C8H8Br2N2O3 (Cc): calculated and measured properties

Volume
- calculated, r2SCAN+rVV10: 10.85 Å³/atom
- lab: 11.42 Å³/atom (173 K, diffraction)